Formula	Symmetry	Theory	Volume [Å³ per atom]	measured
magnesium dititanate	Pmmn	AM05	12	MgTi2O5 (Cmcm): volume 11.37 Å³/atom (diffraction)
Re2SSe2Te	P3m1	LDA	19	-
γ-InSe	R3m	LDA	28	-
carbon dioxide	P42/mnm	r2SCAN+D3(BJ)-ATM	9	CO2 (Pa-3): volume 14.82 Å³/atom (150 K, diffraction)